First-principles data

optB88-vdW gives Zn₆SSe₃Te₂ (space group P3m1) (under an applied pressure of 3 GPa) a volume of 23 Å³ per atom.

GGA-PBEsol gives ordered Mg₀.₅Zn₀.₅O (space group R-3m) a volume of 10 Å³ per atom.

In the lab, ZnS (P63mc) shows a volume of 19.81 Å³/atom (diffraction). GGA-PBE predicts that wurtzite ZnS (space group P6₃mc) has a volume of 20 Å³ per atom.

Experimentally, AgNO2 (Imm2) has a volume of 14.10 Å³/atom (diffraction). r²SCAN+D3(BJ) gives AgNO₂ (space group Imm2) a volume of 13 Å³ per atom.

PET-OMat-S (machine-learned potential) gives Sr₂TiRuO₆ (space group P4/mmm) a volume of 12 Å³ per atom.

GGA-PBEsol gives BaCaTi₂O₆ (space group Fm-3m) a volume of 12 Å³ per atom.

SCAN gives ordered Hf₀.₅Ti₀.₅C (space group R-3m) a volume of 11 Å³ per atom.

In experiments on unstrained SiC (P3m1), the volume is 10.35 Å³/atom (diffraction). GGA-PBEsol gives 14H-SiC (space group P3m1) (+1.5% biaxial strain in the (10-10) plane) a volume of 11 Å³ per atom.